DFT results

orthorhombic IrCo2 (Immm, orthorhombic), (010) biaxial strain, ε_∥ = +4.5% by DFT-r2SCAN => density of states within about 0.4 eV of the Fermi level 1.155 states/eV per atom, largest spin moment on one atom 1.991 μB
orthorhombic PdSeS(100) surface (Pca21, orthorhombic), 8.7 Å thick film by DFT-r2SCAN => ionization potential 4.9 eV
orthorhombic AgBiOCl2 (Cmcm, orthorhombic), 2D sheet, N = 2 layers by r2SCAN+D3(BJ) (remark: doubtful: the cells may differ in a second way, such as a distortion that only some of them made, so their differences needn't come from the stated change) => hole mass (harmonic mean over directions) 2.414 m_e
trigonal Ga2NP (P3m1, trigonal), (0001) biaxial strain, ε_∥ = -4.5% by revPBE => density of states within about 0.4 eV of the Fermi level 0.095 states/eV per atom
moncheite (PtTe2), (11-20) facet, 4.1 Å thick film by DFT-PBE => surface energy 0.5 J/m²
rhombohedral Zn3InAlO6 (R3m, rhombohedral), neutral O vacancy (site 4 of 6), vs. pure elements, 33 atoms/cell by DFT-r2SCAN => defect formation energy 6.6 eV
6H-ZnS(10-10) surface, 7.5 Å thick film by HSE06@PBE => computed band gap 2.2 eV [measured: bulk ZnS (6H, P63mc): band gap = 3.84 eV]
orthorhombic VCuO4 (Imma, orthorhombic) by rev-vdW-DF2 (remark: doubtful: the average over energy may be far from the value at the Fermi level itself, and can even change the other way) => density of states within about 0.4 eV of the Fermi level 0.297 states/eV per atom
tetragonal BaCaHf2O6 (I-42m, tetragonal) by HSE06+D3(BJ) => computed band gap 5.7 eV
tetragonal Li2Sn5 (P4/mbm, tetragonal) by vdW-DF-cx => volume 24 Å³ per atom [measured: volume = 23.56 Å³/atom (diffraction)]
BTaO4 (I41/amd), (110) surface, 13.2 Å film by HSE06@PBE => computed band gap 5.3 eV
trigonal FePtNi (P3m1, trigonal), (0001) biaxial strain, ε_∥ = -1% by TPSS => density of states within about 0.4 eV of the Fermi level 0.870 states/eV per atom, spin polarisation near the Fermi level -56.84 %, largest spin moment on one atom 2.973 μB
tetragonal In2AlAs3(100) surface (I-4m2, tetragonal), 4.2 Å thick film by HSE06@PBE => ionization potential 5.6 eV
rhombohedral Al2O3 (R-3, rhombohedral), neutral O vacancy, 40-atom supercell, Al-rich conditions by DFT-r2SCAN => defect formation energy 1.9 eV
orthorhombic NaBiSSe(100) surface (Pmn21, orthorhombic), 4.2 Å thick film by DFT-PBE => computed smallest direct gap 1.372 eV
rhombohedral Sb2Se3 (R-3m), sheet, 2 layers by SevenNet-l3i5+D3(BJ) (machine-learned potential) => cleavage energy 0.5 J/m²
rhombohedral ordered Ge0.9Si0.1 (R3m, rhombohedral) by DFT (LDA) => computed gap between filled and empty levels 0.185 eV, computed widest gap near the Fermi level 0.227 eV
Li2AuGa (F-43m), (110) surface, 8.7 Å film by DFT (LDA) (remark: doubtful: it includes the strain energy of another functional's geometry) => surface energy 1.0 J/m²
monoclinic ordered Sb2Se0.5Te2.5 (Cm, monoclinic) by PBE+D3(BJ) => lattice constant a 19.89 Å, lattice constant b 4.230 Å, lattice constant c 7.327 Å, density 6.535 g/cm³, mean distance to the nearest neighbour 2.967 Å, β of the conventional cell 97.05 °
tetragonal TiPt8(001) surface (I4/mmm, tetragonal), 3.9 Å thick film by DFT-r2SCAN (remark: doubtful: it includes the strain energy of another functional's geometry) => surface energy 2.3 J/m²
Bi3Sb5S6Se6, 2D sheet by rVV10 (remark: doubtful) => electron affinity 4.7 eV
monoclinic ordered In0.5Al0.5P (Cm, monoclinic) by DFT-r2SCAN => shear modulus (Hill average) 42.15 GPa, Young's modulus (Hill average) 107.3 GPa, Poisson's ratio (Hill average) 0.273, Vickers hardness (empirical estimate) 6.365 GPa, longitudinal speed of sound in a polycrystal 6.056 km/s, transverse speed of sound in a polycrystal 3.382 km/s
HfSi2N4 (Pm) by DFT-PBEsol => mean distance from Hf to its 4 nearest neighbours 2.000 Å
SeS5 (C2) by PBE+D3(BJ) (remark: doubtful: the cell and its end members may not have kept one structure) => energy of mixing from Se and S in the P3221 structure 16.46 meV/atom
trigonal ordered In0.5Ga0.5N (P3m1, trigonal), neutral In-on-Ga antisite defect, vs. pure elements, 36 atoms/cell by DFT-PBEsol => defect formation energy 0.9 eV
hexagonal RuIr(11-20) surface (P-6m2, hexagonal), 8.1 Å thick film by BLYP => density of states within about 0.2 eV of the Fermi level 1.526 states/eV per atom
trigonal InGaPAs(11-20) surface (P3m1, trigonal), 8.1 Å thick film by DFT-PBE (remark: doubtful: it includes the strain energy of another functional's geometry) => surface energy 0.5 J/m²
trigonal W2MoVS8 (P3m1, trigonal) by r2SCAN+rVV10 (remark: doubtful: it includes the strain energy of another functional's geometry) => energy of formation -1.0 eV per atom
triclinic InSb3Se3Te3 (P1, triclinic) by PBE+D3(BJ) => lattice constant a 4.158 Å, lattice constant b 7.151 Å, lattice constant c 9.831 Å
B2NP (Cm), neutral N interstitial, 36-atom cell, from the pure elements by DFT-PBE (remark: doubtful: it includes the strain energy of another functional's geometry) => defect formation energy 3.1 eV
wurtzite ZnTe (P63mc, hexagonal) by SevenNet-0 (machine-learned potential) => volume 30 Å³ per atom [measured: volume = 27.59 Å³/atom (diffraction)]
rhombohedral TlBiS2(11-20) surface (R-3m, rhombohedral), 6.2 Å thick film by DFT-PBE => computed band gap 0.0 eV [measured: bulk TlBiS2 (R-3m): band gap = 0.4 eV]